Simulation summary

At the DFT-HSE06 level, PbO₂ (plumbic oxide) in I4/m, No. 87 (remark: without LO-TO splitting) shows a maximum zone-center phonon frequency (no LO-TO splitting) of 656 cm-1. Measurements on PbO2 (P42/mnm) find a highest zone-centre phonon of 653 cm⁻¹ (Raman).
According to GFN1-xTB (tight binding), Al₃P₂As in P3m1, No. 156 (remark: without LO-TO splitting) has a maximum zone-center phonon frequency (no LO-TO splitting) of 414 cm-1.
At the DFT (LDA) level, RhIn2 in Fm-3m (remark: without LO-TO splitting) shows a maximum zone-center phonon frequency (no LO-TO splitting) of 174 cm-1.
According to HISS, L21 MnCo₂Ge (external pressure of 2.5 GPa) (remark: doubtful; without LO-TO splitting) has a maximum zone-center phonon frequency (no LO-TO splitting) of 261 cm-1.
According to DFT-HSE06, CdLa₂VO₆ in R3̄, No. 148 (lattice fixed to that of MgLa₂VO₆) (remark: without LO-TO splitting) has a maximum zone-center phonon frequency (no LO-TO splitting) of 824 cm-1.
At the HSE06+D3(BJ) level, SnBrI3 in P21 (at 3 GPa) (remark: doubtful; without LO-TO splitting) shows a maximum zone-center phonon frequency (no LO-TO splitting) of 274 cm-1.
According to DFT-r2SCAN, Mg₂Cu₃In in Cmmm, No. 65 (remark: without LO-TO splitting) has a maximum zone-center phonon frequency (no LO-TO splitting) of 291 cm-1.
According to SevenNet-0 (machine-learned potential), La₂AsS in P4/mmm, No. 123 (remark: without LO-TO splitting) has a maximum zone-center phonon frequency (no LO-TO splitting) of 208 cm-1.
According to DFT-PBEsol, BaSrAsSbO₆ in Cm, No. 8 (remark: without LO-TO splitting) has a maximum zone-center phonon frequency (no LO-TO splitting) of 604 cm-1.
According to DFT-r2SCAN, In₃Ga₂AlSb₆ in Pmm2, No. 25 (remark: without LO-TO splitting) has a maximum zone-center phonon frequency (no LO-TO splitting) of 316 cm-1.
At the DFT-PBEsol level, Ga₆As₅Sb in P4̄m2, No. 115 (remark: without LO-TO splitting) shows a maximum zone-center phonon frequency (no LO-TO splitting) of 270 cm-1.
At the PET-MAD-S 1.6 (machine-learned potential) level, indium monoantimonide-I ([110] axis strained uniaxially by +1.2%) (remark: without LO-TO splitting) shows a maximum zone-center phonon frequency (no LO-TO splitting) of 176 cm-1. In experiments on unstrained InSb (zinc blende, F-43m), the highest zone-centre phonon is 180 cm⁻¹ (Raman spectroscopy).
According to MACE-MPA-0 (machine-learned potential), MgZn₃O₄ in P4̄3m, No. 215 (remark: without LO-TO splitting) has a maximum zone-center phonon frequency (no LO-TO splitting) of 499 cm-1.
At the DFT-PBEsol level, Sn₂SeS₃ in R3̄m, No. 166 (-2.4% equibiaxial strain in (0001)) (remark: without LO-TO splitting) shows a maximum zone-center phonon frequency (no LO-TO splitting) of 312 cm-1.
According to PET-OMAD-S (machine-learned potential), CaMg₂NBi in P4/mmm, No. 123 (remark: without LO-TO splitting) has a maximum zone-center phonon frequency (no LO-TO splitting) of 384 cm-1.
According to DFT-r2SCAN, NbAlW₁₀ in P1̄, No. 2 (remark: without LO-TO splitting) has a maximum zone-center phonon frequency (no LO-TO splitting) of 320 cm-1.
At the BEEF-vdW level, AgSn₄ in Ccce, No. 68 (remark: without LO-TO splitting) shows a maximum zone-center phonon frequency (no LO-TO splitting) of 131 cm-1.
According to DFT-r2SCAN, GeSiC2 in P-4m2 (+1.2% biaxial strain in the (001) plane) (remark: without LO-TO splitting) has a maximum zone-center phonon frequency (no LO-TO splitting) of 775 cm-1.
At the MACE-MPA-0 (machine-learned potential) level, InGa₂AlSb₄ in Amm2, No. 38 (-1% equibiaxial strain in (100)) (remark: without LO-TO splitting) shows a maximum zone-center phonon frequency (no LO-TO splitting) of 288 cm-1.
According to DFT-PBEsol, Ga₃PSb₂ in I4̄m2, No. 119 (external pressure of 1 GPa) (remark: without LO-TO splitting) has a maximum zone-center phonon frequency (no LO-TO splitting) of 322 cm-1.
According to DFT-PBEsol, K4IClBr2 in I-4 (remark: without LO-TO splitting) has a maximum zone-center phonon frequency (no LO-TO splitting) of 145 cm-1.
According to PET-MAD-S 1.6 (machine-learned potential), CdHg₃Te₄ in P4̄m2, No. 115 (lattice fixed to that of MgHg₃Te₄) (remark: without LO-TO splitting) has a maximum zone-center phonon frequency (no LO-TO splitting) of 144 cm-1.
According to DFT-r2SCAN, Cu2NiO2 in R-3m (remark: doubtful; without LO-TO splitting) has a maximum zone-center phonon frequency (no LO-TO splitting) of 420 cm-1.
According to MACE-MPA-0 (machine-learned potential), HgZn₃S₂Se₂ in Pm, No. 6 ([100] axis strained uniaxially by +3%) (remark: without LO-TO splitting) has a maximum zone-center phonon frequency (no LO-TO splitting) of 284 cm-1.